Calculated properties

Task: estimate the r2SCAN+rVV10 result for Br2 O2 Pb3 (#12).
Answer: atomic volume 25.1 Å^3/atom
Measurements on Br2 O2 Pb3 (Pnma) find a volume of 25.20 Å³/atom (diffraction).

Task: estimate the r2SCAN meta-GGA result for Ga2 Mg2 O5 (#160).
Answer: atomic volume 10.9 Å^3/atom

Task: estimate the r2SCAN+rVV10 result for orthorhombic WP$_2$ (NM calculation).
Answer: atomic volume 14.7 Å^3/atom
As measured, WP2 (Cmc21) has a volume of 14.64 Å³/atom (diffraction).

Q: What does r2SCAN+rVV10 give for Cl6 Na1 Rb2 Sb1 (#225)?
A: The atomic volume is 29.6 Å^3/atom.

Q: What does r2SCAN+rVV10 give for Pd1 Te2 (#164) (NM calculation)?
A: The atomic volume is 24.5 Å^3/atom.
When Pd1 Te2 (P-3m1) is measured, the volume is 23.90 Å³/atom (113 K, diffraction).

Task: estimate the r2SCAN+rVV10 result for Na3Sn4S8 (C2/m).
Answer: atomic volume 22.8 Å^3/atom

Q: What does r2SCAN+rVV10 give for Al1 As1 Se3 (#36)?
A: The atomic volume is 24.6 Å^3/atom.

Task: estimate the r2SCAN meta-GGA result for Al5 Mo1 Ru6 (#65).
Answer: atomic volume 13.5 Å^3/atom

Q: What does r2SCAN+rVV10 give for TaSe4 (P4/mcc)?
A: The atomic volume is 22.4 Å^3/atom.

Task: estimate the r2SCANh result for C1 Ge8 N32 Si7 Zn16 (#1).
Answer: atomic volume 10.6 Å^3/atom

Q: What does r2SCAN meta-GGA give for Pa (I4/mmm)?
A: The atomic volume is 24.5 Å^3/atom.
Measurements on Pa (I4/mmm) find a volume of 24.94 Å³/atom (diffraction).

Task: estimate the r2SCAN+rVV10 result for Cu1 P1 Sn1 Te1 (#160).
Answer: atomic volume 25.4 Å^3/atom